Simulation summary

## carbon dioxide in P6_222, at a pressure of 6 GPa
DFT (PBEsol) results
atomic volume: 8 A^3/atom
measured: CO2 (Pa-3) at ambient pressure: volume = 14.82 Å³/atom (150 K, diffraction)